CsCdAs (P4/nmm) was studied in PBE, where its net spin moment equals 0.00 μB per atom.
CaMn4O8 (P-1) was studied in r²SCAN+U+rVV10, where its crystal density equals 3.96 g cm⁻³ and its decomposition energy ΔEd (compound minus competing phases) equals 64 meV atom⁻¹.
ReCo2 (Fd-3m) was studied in r²SCAN, where its mean atomic volume equals 11.8 A^3/atom.
COSCl2 (P21/c) was studied in r²SCAN+D4, where its formation enthalpy equals -0.49 eV per atom.
NaNb3O8 (Pccm) was studied in r²SCAN, where its net spin moment equals 0.00 μB per atom.
Within r²SCAN+U, CoO (R3m) is found to have a crystal density of 5.61 g cm⁻³, a decomposition energy ΔEd (compound minus competing phases) of 175 meV atom⁻¹ and an electronic density of states at the Fermi level N(EF) of 0.28 per eV per atom. When CoO (Fm-3m) is measured, the density is 6.438 g/cm³ (298 K).
Cs2CuO2 (I4/mmm) was studied in r²SCAN, where its net spin moment equals 0.00 μB per atom.
Within PBE, V2Si2B2O8(BO3) (R32) is found to have a crystal density of 3.45 g cm⁻³, a decomposition energy ΔEd (compound minus competing phases) of 90 meV atom⁻¹, a cohesive energy of the solid of 6.42 eV per atom and an electronic density of states at the Fermi level N(EF) of 0.18 per eV per atom.
Na2WO4 (Fd-3m) was studied in HSE06, where its calculated band gap equals 6.76 eV.
Within r²SCAN, pentlandite Co9S8 (remark: the magnetic order is undecided) is found to have a maximum local magnetic moment of 0.23 μB, a volume magnetization μ0M of 0.00 T, a magnitude of the spin polarization at the Fermi level of 0.0 % and an E(lowest non-FM order) − E(FM) of 0.0 meV per magnetic atom.
CeCu3Ir4O12 (Im-3) was studied in r²SCAN+U (remark: the magnetic order is undecided), where its net spin moment equals 0.00 μB per atom.
MgFe3O6 (R3) was studied in r²SCAN+U, where its crystal density equals 4.74 g cm⁻³ and its electronic density of states at the Fermi level N(EF) equals 0.36 per eV per atom.
Ba2CePtO6 (Fm-3m) was studied in r²SCAN, where its mean atomic volume equals 15.0 A^3/atom. Experimentally, it has a volume of 14.86 Å³/atom (diffraction).
CeCdF6 (P42/m) was studied in r²SCAN+rVV10, where its mean atomic volume equals 13.5 A^3/atom.
Within HSE06, RbKPb2S3 (Cc) is found to have a calculated minimum direct band gap of 2.49 eV.
Within r²SCAN, Rb2CuCl4 (Cmce) is found to have a crystal density of 3.12 g cm⁻³, a decomposition energy ΔEd (compound minus competing phases) of -3 meV atom⁻¹ and a cohesive energy of the solid of 3.15 eV per atom.
Within r²SCAN, Sc2TeO6 (P42/mnm) is found to have a net spin moment of 0.00 μB per atom.
KNaO (P4/nmm) was studied in r²SCAN, where its mean atomic volume equals 17.4 A^3/atom.
Within r²SCAN+rVV10, CdSiSb2 (I-42d) is found to have a calculated band gap of 0.65 eV.
Within PBE, KLi3Bi (P-3m1) is found to have a crystal density of 2.83 g cm⁻³, a decomposition energy ΔEd (compound minus competing phases) of 63 meV atom⁻¹, a cohesive energy of the solid of 2.02 eV per atom and an electronic density of states at the Fermi level N(EF) of 0.38 per eV per atom.
Within r²SCAN+rVV10, Ru2Cl3F5 (C2) is found to have a net spin moment of 0.40 μB per atom.
Within r²SCAN, LiLu5S8 (C2/m) is found to have a crystal density of 5.96 g cm⁻³, a decomposition energy ΔEd (compound minus competing phases) of 29 meV atom⁻¹ and a cohesive energy of the solid of 5.58 eV per atom.
Within r²SCAN+U, MgTiSiO5 (C2/c) is found to have a net spin moment of 0.00 μB per atom.
Within r²SCANh, Ac2SeF4 (R3m) is found to have a mean atomic volume of 18.4 A^3/atom.